Simulation summary

PET-OMat-S (machine-learned potential) run on monoclinic Al₂GaN₂Sb [P2₁] finished: volume per atom = 15.3 Å³/atom
r²SCAN run on ferrite (Fe) finished: volume per atom = 11.7 Å³/atom [expt.: volume 11.70 Å³/atom (8 K, diffraction)]
PBEsol run on tetragonal Ta₂La₃N₃O₄ [I4̄m2] finished: volume per atom = 13.9 Å³/atom
PBEsol run on Pb2HfSnO6 [P4/mmm] finished: volume per atom = 13.7 Å³/atom
PBEsol+D3 run on monoclinic GaInPAs [Cm], -2.25% biaxial strain in the (001) plane finished: volume per atom = 23.4 Å³/atom
r²SCAN run on trigonal Ga₃PAsSb [P3m1] finished: volume per atom = 23.8 Å³/atom
CHGNet 0.3.0+D3(BJ) (machine-learned potential) run on tetragonal NbScCa₂O₆ [I4/m] finished: volume per atom = 12.5 Å³/atom
r²SCAN+rVV10 run on rhombohedral GaBAsP [R3m], -0.75% uniaxial strain along [1-100] finished: volume per atom = 16.7 Å³/atom
PBE+D3(BJ) run on hexagonal WMoS₂Te₂ [P6̄m2], -0.75% biaxial strain in the (0001) plane finished: volume per atom = 20.2 Å³/atom
PET-OMat-S (machine-learned potential) run on trigonal HfSiC₂ [P3m1] finished: volume per atom = 13.3 Å³/atom
MACE-MPA-0 (machine-learned potential) run on antifluorite SnMg₂ finished: volume per atom = 25.9 Å³/atom [expt.: volume 25.80 Å³/atom (diffraction)]
GFN1-xTB (tight binding) run on monoclinic Ti₆ZrN₇ [C2/m], -1.5% biaxial strain in the (001) plane finished: volume per atom = 9.1 Å³/atom
LDA run on orthorhombic Hf₂SrBaO₆ [Amm2], +2% biaxial strain in the (001) plane finished: volume per atom = 14.0 Å³/atom
PET-OMAD-S (machine-learned potential) run on trigonal TiSi₂NbC₄ [P3m1], -1.6% biaxial strain in the (0001) plane finished: volume per atom = 11.7 Å³/atom
PBEsol run on Cd3BN3 [P4/mmm] finished: volume per atom = 13.3 Å³/atom
vdW-DF run on cubic PbHfO3 [Pm-3m] finished: volume per atom = 14.8 Å³/atom [expt.: PbHfO3 (Pbam): volume 13.97 Å³/atom (diffraction)]
PET-OMAD-S+D3(BJ) (machine-learned potential) run on hexagonal GaInTe₂ [P6̄m2] finished: volume per atom = 30.2 Å³/atom
rev-vdW-DF2 run on orthorhombic GaN [Fmm2] finished: volume per atom = 13.8 Å³/atom [expt.: GaN (P63mc): volume 11.52 Å³/atom (diffraction)]
PBE+D3(BJ) run on trigonal ZrSe₂ [P3̄m1] finished: volume per atom = 24.3 Å³/atom
PET-OMat-S (machine-learned potential) run on monoclinic Sn₂Ni₃Sb₂ [C2/m], -1% biaxial strain in the (001) plane finished: volume per atom = 18.3 Å³/atom
PW91 run on trigonal MoHfCN [P3m1] finished: volume per atom = 11.1 Å³/atom
PBE run on HfZrO4 [P-4m2] finished: volume per atom = 11.4 Å³/atom
r²SCAN+D3(BJ) run on monoclinic GaAl₂P₃ [Cc], +3% biaxial strain in the (001) plane finished: volume per atom = 21.2 Å³/atom
r²SCAN+D3(BJ) run on nevskite (BiSe), -0.5% biaxial strain in the (0001) plane finished: volume per atom = 29.9 Å³/atom [expt.: unstrained BiSe (Fm-3m): volume 26.87 Å³/atom (diffraction)]